| Formula | Space group | Method | Remark | Formation energy [eV per atom] | experiment |
|---|---|---|---|---|---|
| tetragonal scandium manganese gold carbide (Sc2MnAuC) | P4/mmm | optPBE-vdW | not the ground state | -0.60 | - |
| cubic intermetallic V2CrFe | Fm-3m | RPA@PBEsol | doubtful: it includes the strain energy of another functional's geometry | -0.13 | - |
| trigonal ZrMoSe2Te2 | P3m1 | rVV10 | - | -0.58 | - |
| rhombohedral indium bismuth sulfide (InBiS2) | R3m | rSCAN | - | -0.40 | - |
| orthorhombic intermetallic Au2AgAl | Immm | SevenNet-0 (machine-learned potential) | - | -0.23 | - |
| cubic nickel titanium germanide (Ni4TiGe3) | Im-3m | PBEsol | - | -0.31 | - |
| Li3BiSe3S | Cm | BEEF-vdW | - | -0.76 | - |
| trigonal GeSi10C | P3m1 | PBEsol | - | 0.17 | - |
| wurtzite GaSb | P6_3mc | RPA@r2SCAN | - | -0.22 | GaSb (F-43m): formation enthalpy = -41.9 kJ/mol |
| tetragonal intermetallic Ti4CoPd | P4/mmm | HSE06 | - | -0.42 | - |
| rhombohedral cesium sodium lanthanum iodide (CsNa2LaI6) | R3 | r²SCAN | - | -1.78 | - |
| triclinic ordered HfS2Br0.5Cl1.5 | P1 | rVV10 | - | -1.50 | - |
| Mg2LaGdSc4Pt4 | C2/m | HSE06 | - | -0.99 | - |
| Hg4O2TeS | Cm | SOGGA | - | -0.15 | - |
| RuPdSi2 | Fm-3m | MACE-MPA-0 (machine-learned potential) | - | -0.32 | - |
| rhombohedral lithium barium strontium phosphide (Li3Ba2SrP3) | R32 | PET-OMat-S+D3(BJ) (machine-learned potential) | - | -0.93 | - |